[PBE+U] rutile-type NiF₂: C33 = 194 GPa, C44 = 40.7 GPa, C66 = 86.9 GPa; vs expt.: C33 220.8 GPa (300 K, ultrasonic pulse superposition), C44 46.5 GPa (300 K, ultrasonic pulse superposition), C66 99.4 GPa (300 K, ultrasonic pulse superposition)
[rev-vdW-DF2] α-quartz-type GaAsO₄: C33 = 95.9 GPa, C44 = 26.0 GPa, C66 = 15.8 GPa; vs expt.: C33 103.5 GPa (single crystal, Brillouin spectroscopy), C44 30.7 GPa (single crystal, Brillouin spectroscopy), C66 19.12 GPa (single crystal, Brillouin spectroscopy)